Compound	Space group	Case	Method	Remark	Result	experimental value
InGaAlAs3	Cm	(010) surface, 8.2 Å film	PBEsol	-	EA 4.06 eV	-
Hf₂CN	P3̄m1	Zr-on-Hf substitution, 1 out of 18	r2SCAN	-	substitutional energy 0.03 eV	-
beta-Ge3N4	P63/m	neutral Ge vacancy, 28-atom cell	PBEsol0	doubtful	calculated maximum bandgap in the neighbourhood of the Fermi energy 1.988 eV	-
YSc₅N₆ (yttrium scandium nitride)	Cmmm	(010) face, 20.4 Å thick film	PBEsol	-	calculated electronic band gap 0.00 eV	-
molybdenum monophosphide	P6̄m2	(112̄0) face, 4.8 Å thick film	PBEsol	-	γ_surf 2.55 J/m^2	-
ordered MgSi₀.₅Ge₀.₅O₃	Cm	neutral O vacancy defect (site 6 of 6), 30-atom host supercell, chemical potentials taken from the elemental phases	PBEsol	-	E_form 5.76 eV	-
beta-bismuth(I) iodide	C2/m	S-on-I substitution (site 1 of 2), 1 out of 12	r2SCAN+rVV10	-	calculated maximum bandgap in the neighbourhood of the Fermi energy 0.656 eV; calculated ε(lowest unoccupied) − ε(highest occupied) 0.000 eV	undoped BiI (C2/m): band gap 0.09 eV (ARPES)
TiGeSb	P4/nmm	(100) face, 9.2 Å thick film	PBEsol	-	mean nearest-neighbour (NN) spacing 2.697 angstrom; geometric slab thickness excluding atomic radii 7.451 angstrom; shortest nearest-neighbor distance 2.598 angstrom	-